DFT results

Formula, Symmetry, Case, Functional, Remark, Highest optical phonon frequency at Γ [cm-1], experimental value
Pd4Ir3La2, Fmmm, -, MACE-MPA-0 (machine-learned potential), without LO-TO splitting, 177, -
AlNb8, I4/mmm, -, PBEsol, without LO-TO splitting, 296, -
Sn3Au4La, P4/mmm, -, PET-OMat-S (machine-learned potential), without LO-TO splitting, 184, -
ordered TlAlSe0.5S1.5, C2/m, -, PET-OMAD-S (machine-learned potential), without LO-TO splitting, 501, -
Cd6Ni, R-3m, -, PET-OMat-S (machine-learned potential), without LO-TO splitting, 133, -
InTa4C2As, P-6m2, -, HSE06, without LO-TO splitting, 667, -
Ni2LiIO6, R3, -, PET-OMat-S (machine-learned potential), without LO-TO splitting, 652, -
LiSrSb, P6_3/mmc, -, HSE06, without LO-TO splitting, 368, -
NiCoMnV, Pmmm, -, SevenNet-0 (machine-learned potential), doubtful: it relaxed to a cell whose proportions differ from the given one's by over 8%; without LO-TO splitting, 212, -
MgAg2F12, P-4m2, -, SevenNet-l3i5+D3(BJ) (machine-learned potential), doubtful: it relaxed to a cell whose proportions differ from the given one's by over 8%; without LO-TO splitting, 543, -
CuPt8, I4/mmm, -, PET-OMat-S (machine-learned potential), without LO-TO splitting, 176, -
Pb2TiBaO6, P4mm, -, MACE-MPA-0 (machine-learned potential), without LO-TO splitting, 765, -
Cs2Mg2Zn6As3P3, Fmm2, Fmm2 order with 57% unlike pairs, PET-OMat-S (machine-learned potential), without LO-TO splitting, 344, -
Cu3AsS3Se, Cm, -, MACE-MPA-0 (machine-learned potential), without LO-TO splitting, 279, -
C20H12N4S4, C2/c, -, r2SCAN+D3(BJ), without LO-TO splitting, 3246, -
AgRbC2, P4_2/mmc, -, SevenNet-0 (machine-learned potential), without LO-TO splitting, 1948, "AgRbC2 (P4/mmm): highest zone-centre phonon = 1961 cm⁻¹ (powder, Raman)"
Ta3SnO8, P2, -, PET-OMat-S (machine-learned potential), without LO-TO splitting, 711, -
Sn3Bi, I-42d, -, SevenNet-0 (machine-learned potential), without LO-TO splitting, 103, -
Ga2CuInTe4, I-42m, -, PET-OMat-S (machine-learned potential), without LO-TO splitting, 153, -
GdHgGa, P63/mmc, -, SevenNet-l3i5 (machine-learned potential), without LO-TO splitting, 168, -
RhAlCu2, Pmm2, -, PET-OMAD-S (machine-learned potential), without LO-TO splitting, 329, -
Cu2LiSc2, I4/mmm, -, PBEsol, without LO-TO splitting, 349, -
Ni5PdPtFe, P4/mmm, -, EAM (force field), without LO-TO splitting, 294, -
Sn4N, Cmce, -, MACE-MPA-0 (machine-learned potential), without LO-TO splitting, 146, -
ScSbSTe2, Imm2, -, SevenNet-l3i5 (machine-learned potential), without LO-TO splitting, 273, -
Ni7Cu2, P-62m, -, PBEsol, without LO-TO splitting, 300, -
ReFe, Pmma, -, PET-OMat-S (machine-learned potential), without LO-TO splitting, 246, -
Ni3CrSe2S2, Cmm2, -, PBEsol, without LO-TO splitting, 448, -
NbCsO3, R3m, -, PBEsol, without LO-TO splitting, 634, -
VRe3S4Te4, R3m, -, MACE-MPA-0 (machine-learned potential), without LO-TO splitting, 396, -
C3H20N4S10, Fmm2, under 0.5 GPa pressure, MACE-MPA-0+D3(BJ) (machine-learned potential), without LO-TO splitting, 3124, -
C10H2F4O2S, P-1, -, r2SCAN+D3(BJ), without LO-TO splitting, 3275, -